Ruddlesden-Popper Sr2TiO4 (I4/mmm)
functional: rev-vdW-DF2
remark: without LO-TO splitting
highest phonon wavenumber at q = 0 (without LO–TO splitting): 550 cm^-1
measured: highest zone-centre phonon 578 cm⁻¹ (powder, Raman)

orthorhombic chrome carbide
functional: OFR2
incompressibility: 334 GPa
measured: bulk modulus 319 GPa (polycrystal, ultrasonic interferometry)